| crystal | symmetry | system | functional | result | experiment |
|---|---|---|---|---|---|
| BSi₂P | I4̄2d, tetragonal | at a pressure of 6 GPa | HSE06 | lattice parameter along the a axis 4.887 Å; unit cell dimension c 9.705 Å; mass per unit volume 2.807 g/cc; mean nearest-neighbour distance 2.050 Å; shortest bond length from B to its first coordination sphere 1.980 Å; d_max from B to its first coordination shell 1.980 Å | - |
| MgAl2O4 | Cmcm | +1% uniaxial strain along [001] | r2SCAN | lattice parameter along the a axis 2.771 Å; b-axis length 9.146 Å; unit cell dimension c 9.466 Å; mass per unit volume 3.939 g/cc; mean nearest-neighbour distance 1.902 Å; shortest bond length from Mg to its first coordination sphere 2.018 Å | MgAl2O4 (Cmcm): a = 2.798, b = 9.253, c = 9.446 Å (single crystal, single-crystal X-ray diffraction, on the paper's own axes); unstrained MgAl2O4 (spinel, Fd-3m): density 3.58 g/cm³ |
| AgCu5 | P4/mmm | at 10 GPa | r2SCAN | lattice parameter along the a axis 2.623 Å; unit cell dimension c 10.25 Å; mass per unit volume 10.03 g/cc; mean nearest-neighbour distance 2.477 Å; shortest bond length from Cu to its first coordination sphere 2.447 Å; d_max from Cu to its first coordination shell 2.673 Å | - |
| cobalt monoboride | Cmcm, orthorhombic | - | r2SCAN | lattice parameter along the a axis 2.841 Å; b-axis length 7.123 Å; unit cell dimension c 3.014 Å; mass per unit volume 7.594 g/cc; mean nearest-neighbour distance 1.942 Å; shortest distance between cobalt and a neighbouring atom 2.052 Å | CoB (Pnma): density 7.25 g/cm³ (291 K) |
| zinc-blende magnesium selenide | - | at a pressure of 0.5 GPa | r2SCAN | lattice parameter along the a axis 5.919 Å; mass per unit volume 3.307 g/cc; mean nearest-neighbour distance 2.563 Å; shortest bond length from Mg to its first coordination sphere 2.563 Å; d_max from Mg to its first coordination shell 2.563 Å; volumetric change -0.968 % | MgSe (cubic) at ambient pressure: density 4.2 g/cm³ |
| hafnium ditelluride | P6₃mc, hexagonal | - | r2SCAN+D3(BJ) | lattice parameter along the a axis 3.973 Å; unit cell dimension c 13.75 Å; mass per unit volume 7.660 g/cc; mean nearest-neighbour distance 2.881 Å; shortest bond length from Hf to its first coordination sphere 2.879 Å; d_max from Hf to its first coordination shell 2.885 Å | - |
| SnGe₂SiO₈ | P2/m, monoclinic | - | HSE06 | lattice parameter along the a axis 4.409 Å; b-axis length 2.901 Å; unit cell dimension c 8.940 Å; mass per unit volume 6.100 g/cc; mean nearest-neighbour distance 1.857 Å; lattice angle β of the conventional cell 90.20 ° | - |
| Ca₂Ge₄AsP₃ | Pm, monoclinic | - | r2SCAN+rVV10 | lattice parameter along the a axis 6.646 Å; b-axis length 3.848 Å; unit cell dimension c 8.447 Å; mass per unit volume 4.289 g/cc; mean nearest-neighbour distance 2.580 Å; lattice angle β of the conventional cell 105.1 ° | - |
| BaLuO₆I | P312, trigonal | (0001) plane strained biaxially by +2% | HSE06 | lattice parameter along the a axis 5.663 Å; unit cell dimension c 5.471 Å; mass per unit volume 5.850 g/cc; mean nearest-neighbour distance 2.021 Å; shortest bond length from O to its first coordination sphere 1.886 Å; d_max from O to its first coordination shell 1.886 Å | - |
| MgLa2SiO6 | I4/m | -2.4% biaxial strain in the (001) plane | r2SCAN | lattice parameter along the a axis 5.246 Å; unit cell dimension c 7.790 Å; mass per unit volume 6.603 g/cc; mean nearest-neighbour distance 1.950 Å; shortest bond length from Si to its first coordination sphere 1.761 Å; d_max from Si to its first coordination shell 1.827 Å | - |
| SbNS₂Cl₆ | Immm, orthorhombic | - | HSE06+D3 | lattice parameter along the a axis 7.162 Å; b-axis length 8.041 Å; unit cell dimension c 9.489 Å; mass per unit volume 2.507 g/cc; mean nearest-neighbour distance 2.106 Å; shortest bond length from S to its first coordination sphere 1.475 Å | a = 7.07, b = 7.976, c = 9.299 Å (diffraction, on the paper's own axes) |
| 1T-palladium diselenide | - | - | r2SCAN | lattice parameter along the a axis 3.758 Å; unit cell dimension c 5.030 Å; mass per unit volume 7.134 g/cc; mean nearest-neighbour distance 2.527 Å; shortest bond length from Pd to its first coordination sphere 2.527 Å; d_max from Pd to its first coordination shell 2.527 Å | PdSe2 (distorted pyrite-type orthorhombic, Pbca): density 6.77 g/cm³ |